Calculated properties

- BaCu2In (P63/mmc): LDA V/N 23.5 A^3/atom
- N6NbTi2Zr3 (P3m1, trigonal), vanadium dopant on a Nb site, 1/4 substitution: MACE-MPA-0 (machine-learned potential) (remark: doubtful: the cells may differ in a second way, such as a distortion that only some of them made, so their differences needn't come from the stated change) energy of substitution 0.18 eV
- CuMo6Pt (Pm-3, cubic): r²SCAN volumetric mass density 11.46 g/cm3, average nearest-neighbor distance ⟨dNN⟩ 2.514 angstrom, lattice parameter along the a axis 4.944 angstrom, mean interatomic distance between platinum and its 12 nearest neighbouring atoms 2.773 angstrom, mean interatomic distance between copper and its 12 nearest neighbouring atoms 2.754 angstrom
- Ag2Co2Cu (R3m, rhombohedral): SevenNet-l3i5 (machine-learned potential) (remark: without LO-TO splitting) highest phonon wavenumber at q = 0 (without LO–TO splitting) 290 cm^-1
- Au3Sc (100) surface (Pmmn, orthorhombic), t_film = 9.6 Å: r²SCAN surface energy 1.12 J m⁻²
- AsCl5Fr2 (I4mm, tetragonal), V_{Fr}⁰, 32-site supercell: r²SCAN mean outward NN displacement Δr around the defect 0.056 angstrom, maximum host-atom displacement 0.157 angstrom
- ordered Ge3.5Si2.5C (R3m, rhombohedral), V_{Si}⁰ (next to 4 Ge), 42-site supercell: LDA electronic density of states near the Fermi level (within about 0.4 eV) 0.165 states/eV per atom
- Al2Cu4Zn3 (10-10) surface (P-3m1, trigonal), t_film = 10.8 Å: HSE (remark: doubtful: it includes the strain energy of another functional's geometry) surface energy 1.30 J m⁻²
- kesterite-type CZTS, P_{Zn}, 1/4 substitution: PBEsol+D3(BJ) (remark: doubtful: it includes the strain energy of another functional's geometry) energy of substitution 3.23 eV
- Ba2O18Ru7 (P-1, triclinic), Al_{O} (site 3 of 9), 1/18 substitution: GGA-PBEsol electronic density of states near the Fermi level (within about 0.4 eV) 0.554 states/eV per atom
- Al4Co3Mn (P4/mmm, tetragonal), V_{Co}⁰ (site 2 of 2), 32-site supercell: GGA-PBEsol electronic density of states near the Fermi level (within about 0.4 eV) 0.515 states/eV per atom, spin polarization near EF -13.53 %, total magnetization of the cell 8.229 Bohr magnetons, maximum local spin moment 2.063 Bohr magnetons
- CoPtNi3Cu2Al7 (Amm2): r²SCAN calculated energy gap 0.00 eV
- Mg7Al (I4/mmm), neutral Mg vacancy (next to 12 Mg), 40-atom cell: TPSS electronic density of states near the Fermi level (within about 0.4 eV) 0.451 states/eV per atom
- kusachiite (copper bismuth oxide), Zn_{Bi}, 1/8 substitution: HISS (remark: not the ground state; doubtful) calculated largest eigenvalue gap in the neighborhood of the Fermi level 2.097 eV [measured: Bi2CuO4 (P4/ncc): band gap = 1.8 eV (p-type)]
- CuInS2 (Pnma): GGA-PBEsol formation energy per atom -0.46 eV atom⁻¹ [measured: CuInS2 (I-42d): formation enthalpy = -221.7 kJ/mol]
- Ba3Bi2S8 (P-3m1): HSE formation energy per atom -0.95 eV atom⁻¹
- Sn2V (0001) surface (P6_422, hexagonal), t_film = 9.7 Å: HSEsol electronic density of states near the Fermi level (within about 0.2 eV) 0.368 states/eV per atom, spin polarization near EF -51.15 %, maximum local spin moment 2.716 Bohr magnetons
- PdTa5 (101) surface (P4/mmm, tetragonal), t_film = 12.4 Å: EAM (force field) surface energy 2.24 J m⁻²
- AsCuLi2 (P-3m1, trigonal), Zn_{Li}, 1/36 substitution: GGA-PBEsol electronic density of states near the Fermi level (within about 0.4 eV) 0.091 states/eV per atom
- Sc2GeTe (R3m), (11-20) surface, 9.9 Å film: r²SCAN electronic density of states near the Fermi level (within about 0.2 eV) 0.340 states/eV per atom
- Pb3Sn2HgTe6 (Pm), Sb substituting for Te (next to 5 Pb and 1 Sn), 1 in 12: HSEsol (remark: doubtful: the cells may differ in a second way, such as a distortion that only some of them made, so their differences needn't come from the stated change) electronic density of states near the Fermi level (within about 0.4 eV) 0.274 states/eV per atom
- CF2Ti2 MXene, nanosheet, 3 layers thick: rVV10 cleavage energy Ecl 0.45 J m⁻²
- Cu3NbS3Se (R3m), neutral Nb vacancy, 32-atom cell, from the pure elements: GGA-PBEsol defect formation energy 5.66 eV
- GeIn8O4Si3 (C2, monoclinic): GGA-PBEsol formation energy per atom -0.42 eV atom⁻¹
- Hf2PtNiSi2 (R3m): GGA-PBEsol bulk modulus B 168 GPa
- MgPbSSe (P2/m), neutral S vacancy, 32-atom cell: r²SCAN mean outward NN displacement Δr around the defect 0.061 angstrom, maximum host-atom displacement 0.381 angstrom
- Pd5Ti2 (001) surface (C2/c, monoclinic), t_film = 10.6 Å: GGA-PBEsol surface energy 2.03 J m⁻²
- CuTeSe (P213): optPBE-vdW formation energy per atom -0.04 eV atom⁻¹
- Mn2Nb3Ru6Ta (I4mm, tetragonal): GGA-PBEsol V/N 14.8 A^3/atom
- Fr2PdSe2 (Immm, orthorhombic), P_{Se}, 1/14 substitution: r2SCAN+D3(BJ)-ATM total magnetization of the cell 1 Bohr magnetons, maximum local spin moment 0.333 Bohr magnetons
- Cd3S2Te (P6_3mc, hexagonal), V_{S}⁰ (site 2 of 2), 48-atom supercell, referenced to the pure elements: GGA-PBEsol defect formation energy 2.71 eV
- PtS2SnTe2 (Pm, monoclinic): r2SCAN+D3(BJ) calculated occupied-unoccupied gap 0.171 eV